According to HSE06 hybrid DFT, tetragonal AlZnBiSe₄ (space group P4/nnc) has a calculated band gap of 1.2 eV.
According to HSE06 hybrid DFT, triclinic K₁₀SnP₄O₁₆ (space group P1) has a calculated band gap of 5.3 eV.
At the HSE06 hybrid DFT level, triclinic SnCd₄Ge₂SiAs₈ (space group P1) shows a calculated band gap of 0.7 eV.
At the HSE06 hybrid DFT level, cubic GeTe (space group P2₁3) shows a calculated band gap of 1.1 eV. Measurements on GeTe (distorted rock salt, R3m) find a band gap of 0.6 eV.